1. F₈Li₂NpZn (Cmmm, #65): HSE06 hybrid DFT computed band gap 4.1 eV
2. Ca₃O₆Pt (R3̄, #148): HSE06 hybrid DFT computed band gap 0.7 eV
3. L21 Fe₂SiTi: GW (G0W0@r2SCAN) computed band gap 0.7 eV [experimental value: Fe2SiTi (full Heusler L2_1, Fm-3m): band gap 0.4 eV (film, 300 K, optical absorption)]
4. Cu₃F₁₂KLi₄ (Im3̄, #204): HSE06 hybrid DFT computed band gap 0.5 eV